Computed values

Crystal; Symmetry; Functional; Remark; Volume [Å³/atom]; expt.
Au2Y; I4/mmm; optB86b-vdW; -; 20.7; -
L12 scandium trialuminide; -; vdW-DF2; -; 17.7; -
BPt2; P6_3/mmc; rev-vdW-DF2; -; 12.8; -
geikielite (MgTiO3); R-3; r2SCAN+D3; -; 10.1; volume = 10.25 Å³/atom (diffraction)
gillespite (BaFeO10Si4); -; r2SCAN+D3; D3 may have made this false; 14.2; volume = 14.19 Å³/atom (diffraction)
SnGeS3; P21/c; OFR2; -; 24.6; volume = 24.47 Å³/atom (diffraction)
ClMoNa3O4; P4/nmm; revPBE+D3; D3 may have made this false; 16.6; volume = 16.66 Å³/atom (296 K, diffraction)
KV4O10; Cmcm; optB88-vdW; -; 13.3; volume = 13.26 Å³/atom (diffraction)
BaMn2P2; I4/mmm; LAK; -; 22.5; volume = 21.29 Å³/atom (diffraction)
antifluorite lithium selenide; Fm-3m; optB88-vdW; -; 17.9; volume = 18.05 Å³/atom (diffraction)
anatase titanium dioxide; I4_1/amd; BEEF-vdW; -; 11.8; volume = 11.17 Å³/atom (diffraction)
pyrite-type rhodium diselenide; -; MS2; -; 18.0; volume = 17.84 Å³/atom (diffraction)
gallium nitride (GaN); -; DFT-PBE; -; 11.8; volume = 11.52 Å³/atom (diffraction)
body-centered cubic vanadium; -; BLYP; -; 13.8; volume = 13.88 Å³/atom (diffraction)
Ba3Gd2P4S16; Pbcn; B3LYP; -; 27.5; volume = 24.87 Å³/atom (293 K, diffraction)
L12 Rh3Th; -; r2SCAN-L; -; 17.7; volume = 17.82 Å³/atom (diffraction)
FeSi-type OsSi; P213; PET-MAD (a learned potential that was trained on r2SCAN), at its own relaxed structure and not DFT's; -; 13.4; volume = 13.22 Å³/atom (diffraction)
Sr2Si5N8; Pmn21; r2SCAN+D4; -; 12.0; -
vysotskite (palladium sulfide); P4_2/m; DFT-PBE; -; 17.7; volume = 17.08 Å³/atom (diffraction)
RbPb2Br5; I4/mcm; r2SCANh; -; 33.3; volume = 32.05 Å³/atom (diffraction)
2H-SnS2; P-3m1; PBE0; -; 26.4; -
gallium antimonide (GaSb); -; MACE-MPA-0 (a learned potential that was trained on PBE), at its own relaxed structure and not DFT's; -; 29.8; -
cerium monosulfide (CeS); Fm-3m; vdW-DF3-opt2; -; 22.6; volume = 24.11 Å³/atom (diffraction)
NiAs-type PtSn; P63/mmc; DFT-HSE06; -; 20.1; volume = 19.91 Å³/atom (diffraction)